crystal  space group  system  theory  result  lab value
PbCu<sub>2</sub>GeS<sub>4</sub>  #82  (001) biaxial strain, ε = +2.4%  LAK  calculated smallest direct gap 1.286 eV  unstrained PbCu2GeS4 (P31): smallest direct gap 1.78 eV (powder, diffuse reflectance)
AuNaC<sub>2</sub>N<sub>2</sub>  #148  (0001) biaxial strain, ε = +0.5%  HSE06@PBE  calculated band gap 2.12 eV  -